First-principles data

We ran PET-MAD-S 1.6 (machine-learned potential) on tetragonal ZnSnSSe in P4/mmm and found that its elastic stiffness constant C44 is 20.94 GPa, its Poisson's ratio (Voigt–Reuss–Hill average) is 0.300, its polycrystalline longitudinal sound velocity is 4.272 km/s, its S-wave velocity of the polycrystalline material is 2.282 km/s and its Debye characteristic temperature from elastic data is 272.0 K.
Experimentally, W (Im-3m) has a C44 of 151.4 GPa (bcc, single crystal, 298 K), a Poisson's ratio of 0.28 (polycrystal, 295 K), a longitudinal speed of sound of 5.41 km/s (bulk (plate) velocity, drawn), a transverse speed of sound of 2.89 km/s (ultrasonic) and a Debye temperature of 310 K (3-layer polytype, calorimetric, fitted where Cm = half of 3R). When bcc W is calculated with DFT (LDA), the elastic stiffness constant C44 is 145.9 GPa, the Poisson's ratio (Voigt–Reuss–Hill average) is 0.302, the polycrystalline longitudinal sound velocity is 5.290 km/s, the S-wave velocity of the polycrystalline material is 2.817 km/s and the Debye characteristic temperature from elastic data is 376.7 K.
We ran SevenNet-l3i5 (machine-learned potential) on rhombohedral ScGaO₃ in R32 and found that its elastic stiffness constant C44 is 66.65 GPa, its Poisson's ratio (Voigt–Reuss–Hill average) is 0.320, its polycrystalline longitudinal sound velocity is 7.566 km/s, its S-wave velocity of the polycrystalline material is 3.897 km/s and its Debye characteristic temperature from elastic data is 583.9 K.
When InGa3Al2P6 in R3 is calculated with PET-MAD-S 1.6+D3(BJ) (machine-learned potential), the elastic stiffness constant C44 is 36.97 GPa.